DFT results

Within HSE06 hybrid DFT, tetragonal GaInB2N4 (space group P-42m) is found to have a theoretical band gap of 3.06 eV.
Within GGA-PBEsol, calcite-type NiCO3 is found to have a net spin moment of 0.00 Bohr magnetons per atom.
orthorhombic Sn3Ge3Si4 (space group Imm2) (+1.5% axial strain along [010] at fixed cross-section) was studied in GFN1-xTB (tight binding), where its E_strain equals 1.964 meV atom⁻¹ and its longitudinal stress in uniaxial tension (+) or compression (−) equals 1.620 GPa.
orthorhombic NbTaO5 (space group Cmcm) (pressurized to 4 GPa) was studied in GGA-PBEsol, where its theoretical direct gap Eg,dir equals 1.345 eV.
orthorhombic SnGeO4 (space group Cmmm) was studied in PBE0@PBE, where its theoretical band gap equals 3.16 eV.
tetragonal Ga3Fe (space group P42/mnm) was studied in LAK, where its hole effective mass (harmonic mean over directions) equals 1.946 mₑ.
monoclinic Si4GeSn3 (space group P2) was studied in GFN1-xTB (tight binding), where its B0 equals 69 GPa.
Within GGA-PBEsol, monoclinic TiHfN2 (space group Cm) is found to have an atomic volume of 10.4 Å3/atom.
rock-salt RbH ((001) plane strained biaxially by -1%) was studied in DFT-LDA, where its hole effective mass (harmonic mean over directions) equals 0.745 mₑ, its E_strain equals 0.696 meV atom⁻¹ and its average in-plane normal stress (+ tensile, − compressive) equals -0.419 GPa.
orthorhombic RuTaO4 (space group Pmmm) was studied in DFT-LDA, where its theoretical band gap equals 0.00 eV.
Within HSE06@PBE, hexagonal SiO2 (space group P6222) (under uniaxial strain of -4.5% in the [1-100] direction) is found to have a theoretical direct gap Eg,dir of 7.508 eV. Measurements on unstrained SiO2 (P42/mnm) find an optical gap of 8.75 eV (single crystal, 290 K, optical absorption threshold).
Within rVV10, RbPbI2Br (space group P4/mmm) is found to have an electron band mass of 0.18 mₑ.